DFT results

rhombohedral GaSbSe₂Te (space group No. 160) by PBEsol+D3 => volume 24.7 Å³ per atom
hexagonal MoCu₃ (space group No. 187) by PBE => volume 13.1 Å³ per atom
trigonal Ti₃Mo₂Cu₅ (space group No. 156) by EAM (force field) => volume 15.1 Å³ per atom
zinc-blende GaP (space group F-43m) by PBE => volume 21.0 Å³ per atom [experiment: volume = 20.24 Å³/atom (diffraction)]
Ga5P2As3 (space group R3m) by PBEsol => volume 21.6 Å³ per atom
h-yttrium orthoferrite (space group No. 194) by LDA (remark: not the ground state; doubtful) => volume 11.6 Å³ per atom [experiment: YFeO3 (Pnma): volume = 11.19 Å³/atom (diffraction)]
CsY2CAs (space group P4mm), +1% biaxial strain in the (001) plane by PET-MAD-S 1.6 (machine-learned potential) => volume 35.3 Å³ per atom
orthorhombic Al₂GeO₅ (space group No. 62) by PBEsol => volume 11.0 Å³ per atom